Compound & Symmetry & Case & Functional & Remark & Result & measured \\
\hline
kagome Fe$_{3}$Sn$_{2}$ & R$\bar{3}$m & - & HSE06+D3 & - & net magnetic moment μ 1.65 μB/atom & net moment 1.26 μB/atom (roughly, at 5 K, by magnetometry, on a single crystal) \\
rhombohedral perovskite praseodymium orthoaluminate & - & - & revTPSS & - & elastic stiffness constant C$_{33}$ 412 GPa; elastic stiffness constant C$_{44}$ 125 GPa; elastic stiffness constant C$_{66}$ 112 GPa & - \\
C (carbon) & Fd$\bar{3}$m & - & revPBE & - & a-axis length 3.584 Å & a = 3.567 Å (diamond, natural diamond) \\
AlB2-type MnB2 & P6/mmm & - & B3LYP & in its own antiferromagnetic order & net magnetic moment μ 0.00 μB/atom & saturation moment per atom 0.0833 μB (AlB2 type, bulk magnetic measurements) \\
Cs2CdGe3Se8 & P212121 & - & vdW-DF2 & - & a-axis length 8.010 Å; b lattice parameter 13.209 Å; unit cell dimension c 18.630 Å & a = 7.705, b = 12.682, c = 17.821 Å (293 K, diffraction, on the paper's own axes) \\
barite-type barium chromate(VI) & - & based on the r2SCAN crystal structure & LC-ωPBE & - & calculated band gap 9.91 eV & band gap 2.63 eV \\
Co2TiGa & Fm-3m & - & r2SCAN+D4 & - & a-axis length 5.800 Å & a = 5.848 Å (298 K) \\
perovskite barium zirconium trisulfide & Pnma & - & rVV10 & - & formation energy per atom -1.96 eV per atom & - \\
rock salt strontium monosulfide & Fm$\bar{3}$m & - & BLYP & - & static dielectric constant κ 12.5 & static permittivity 9.4 \\
BiNbO$_{4}$ (bismuth orthoniobate) & Pnna & - & r2SCANh & - & average volume per atom 13.9 Å3/atom & volume 13.83 Å³/atom (diffraction) \\
B2 rhodium aluminide & Pm$\bar{3}$m & based on the r2SCAN crystal structure & RPA & - & E$_{coh}$ 5.54 eV per atom & - \\
NdB$_{4}$ (neodymium tetraboride) & P4/mbm & - & B3LYP & - & a-axis length 7.255 Å; unit cell dimension c 4.145 Å & a = 7.225, c = 4.103 Å (UB4 type) \\
CaTa4O11 & P6322 & - & DFT-r2SCAN & - & E$_{coh}$ 7.29 eV per atom & - \\
Li(H$_{2}$SeO$_{3}$)(HSeO$_{3}$) (lithium trihydrogen selenite) & Pc & based on the r2SCAN crystal structure & G0W0@r2SCAN & - & calculated band gap 7.28 eV & optical gap 4.9 eV (single crystal, 298 K, approximate value, optical absorption edge) \\
TlCl & Pm-3m & - & LAK & - & TO phonon wavenumber at the Brillouin zone centre 46.8 1/cm & zone-centre TO phonon 63.7 cm⁻¹ (CsCl type) \\
thenardite-type disilver sulfate & - & - & optB86b-vdW & - & formation energy per atom -0.90 eV per atom & formation enthalpy -716 kJ/mol, or -1.06 eV/atom (298.15 K, evaluated thermochemical table) \\
stibnite-type bismuth sulphide & - & - & DFT-PBEsol & - & K$_{0}$ 38 GPa & bulk modulus 36.6 GPa (pressure-volume equation of state) \\
seligmannite PbCuAsS$_{3}$ & - & - & HSE06, corrected for spin-orbit coupling & - & calculated band gap 1.32 eV & band gap 1.33 eV (295 K) \\
pyrochlore yttrium dititanate & Fd$\bar{3}$m & - & PBE+D3 & the highest of several & wavenumber of the LO mode at the zone centre 712 1/cm & - \\
Ba4 Ga4 Se12 Sn1 & P$\bar{4}$2$_{1}$c & - & BEEF-vdW & - & a-axis length 14.012 Å; unit cell dimension c 6.605 Å & a = 13.607, c = 6.51 Å (tetragonal) \\
XA-type Fe$_{2}$CoSi & - & - & PBE+D3 & - & net magnetic moment μ 1.23 μB/atom & saturation moment per atom 1.22 μB (polycrystal, 5 K, SQUID magnetometry at 5 T) \\
3R-LaCuO$_{2}$ & - & - & rev-vdW-DF2 & without LO-TO splitting & highest phonon wavenumber at q = 0 (without LO–TO splitting) 632 1/cm & highest zone-centre phonon 652 cm⁻¹ (3-layer polytype, powder, Raman) \\
CsCl-type LuIr & - & - & PBE0 & - & net magnetic moment μ 0.00 μB/atom & - \\
rock-salt MgS & Fm-3m & - & MS2 & - & elastic stiffness constant C$_{33}$ 156 GPa; elastic stiffness constant C$_{44}$ 60.3 GPa; elastic stiffness constant C$_{66}$ 60.3 GPa & - \\
ZnAs2 & P21/c & - & revPBE & - & average volume per atom 24.8 Å3/atom & volume 23.29 Å³/atom (diffraction) \\
TiBe12 & I4/mmm & - & HSEsol & - & average volume per atom 8.4 Å3/atom & - \\
monoclinic thallium gallium selenide & C2/c & - & DFT-HSE06 & it relaxed far from the starting structure & formation energy per atom -0.68 eV per atom & - \\
pyrite cobalt disulphide & - & - & DFT-r2SCAN & - & K$_{0}$ 116 GPa & bulk modulus 118.3 GPa (cattierite, single crystal, isothermal, linear P-V fit to 3.6 GPa, static compression) \\
pyrite-type ruthenium(IV) sulfide & Pa$\bar{3}$ & - & DFT-r2SCAN & - & formation energy per atom -0.70 eV per atom & formation enthalpy -206 kJ/mol (298 K) \\
MoI2 & Cmce & - & DFT (LDA) & - & formation energy per atom -0.39 eV per atom & formation enthalpy -105 kJ/mol \\
B20 PtAl & P213 & - & revTPSS & - & average volume per atom 14.4 Å3/atom & - \\
NiNb$_{2}$O$_{6}$ (nickel(II) niobate) & Pbcn & - & vdW-DF-cx & in its own antiferromagnetic order & net magnetic moment μ 0.00 μB/atom & - \\